First-principles data

orthorhombic H₂SeO₄ [P2₁2₁2₁], uniaxial strain ε = +0.5% along [010] by MACE-MPA-0+D3(BJ) (machine-learned potential) => volume 12.2 Å³/atom; vs measured: unstrained H2SeO4 (P212121): volume = 11.54 Å³/atom (diffraction)
tetragonal WAs [I4₁md] by r2SCAN+rVV10 => volume 16.1 Å³/atom
tetragonal BaSrZr₂O₆ [P4/mmm] by r2SCAN meta-GGA => volume 14.6 Å³/atom
InGaAl2N4 [I-42m] by PET-OMat-S (machine-learned potential) => volume 12.1 Å³/atom
CsNa2CuTe2 [P4mm] by DFT-LDA => volume 32.8 Å³/atom
trigonal NiZnSn₂ [P3̄m1] by PET-OMat-S (machine-learned potential) => volume 19.7 Å³/atom
hexagonal chromium disilicide [P6₄22], -2.25% isotropic strain within the (0001) plane by GGA-PBE => volume 11.6 Å³/atom; vs measured: unstrained CrSi2 (P6422): volume = 12.02 Å³/atom (diffraction)
tetragonal BaMgBiCl [P4/nmm], external pressure of 1 GPa by MACE-MPA-0 (machine-learned potential) => volume 35.6 Å³/atom
monoclinic CaCdSi₂O₆ [C2/c] by r2SCAN meta-GGA => volume 12.2 Å³/atom
orthorhombic AlBP₂ [Amm2] by DFT-LDA => volume 18.5 Å³/atom
tetragonal V₃Fe₃Co₂ [P4̄m2], +1% isotropic strain within the (001) plane by DFT-LDA => volume 11.0 Å³/atom
rhombohedral Mg₆PAs₃ [R3̄m] by SevenNet-0 (machine-learned potential) => volume 23.6 Å³/atom
tetragonal Ba₂TiSnO₆ [P4/mmm], -2% isotropic strain within the (110) plane by PET-OMat-S (machine-learned potential) => volume 13.5 Å³/atom
cubic MnZn₄ [Im3̄m] by r2SCAN meta-GGA (remark: not the ground state) => volume 18.9 Å³/atom
Ge3SiO8 [P2/m], +2.4% biaxial strain in the (010) plane by PET-OMAD-S (machine-learned potential) => volume 9.3 Å³/atom
Pb2ZrSnSe6 [Cm] by r2SCAN meta-GGA => volume 33.9 Å³/atom
A15 Nb₃Ga [Pm3̄n] by GGA-PBE => volume 17.3 Å³/atom; vs measured: volume = 17.21 Å³/atom (diffraction)
orthorhombic HfNiSi₂ [Pmn2₁] by WC => volume 13.9 Å³/atom
trigonal MgCd₃Se₄ [P3m1] by MACE-MPA-0 (machine-learned potential) => volume 29.5 Å³/atom
SnGeC14 [P-4m2], +0.5% biaxial strain in the (001) plane by GGA-PBE => volume 7.7 Å³/atom
zincblende manganese mononitride [F4̄3m], +1% isotropic strain within the (110) plane by GGA-PBEsol => volume 9.3 Å³/atom
trigonal GaAlPSb [P3m1] by GGA-PBE => volume 25.3 Å³/atom
trigonal PbCd₂SSe₂ [P3̄m1] by GGA-PBE => volume 24.6 Å³/atom
monoclinic SnSiO₄ [P2₁/c] by rigid-ion Morse (force field) => volume 10.1 Å³/atom
orthorhombic H₂MnFeO₄ [Pmc2₁] by r2SCAN meta-GGA => volume 8.4 Å³/atom
Hg2Bi [Fd-3m] by GGA-PBE => volume 27.3 Å³/atom
spinel sodium wolframate by GGA-PBE => volume 14.1 Å³/atom; vs measured: volume = 13.59 Å³/atom (298 K, diffraction)
trigonal ScInN₂ [P3̄m1], uniaxial strain ε = -2.4% along [0001] by PET-MAD-S 1.6 (machine-learned potential) => volume 11.7 Å³/atom
TiYAl2O6 [P4/mmm], at 20 GPa by GGA-PBEsol => volume 8.9 Å³/atom
face-centered cubic aluminium, external pressure of 3 GPa by SevenNet-l3i5 (machine-learned potential) => volume 15.9 Å³/atom; vs measured: Al (Fm-3m) at ambient pressure: volume = 16.60 Å³/atom (diffraction)
monoclinic Ag₂Cu₃InSn₂ [Pm], -1% isotropic strain within the (100) plane by PET-OMAD-S (machine-learned potential) => volume 17.4 Å³/atom
cubic Sr₂FeOsO₆ [Fm3̄m], +3% isotropic strain within the (111) plane by GGA-PBE => volume 13.0 Å³/atom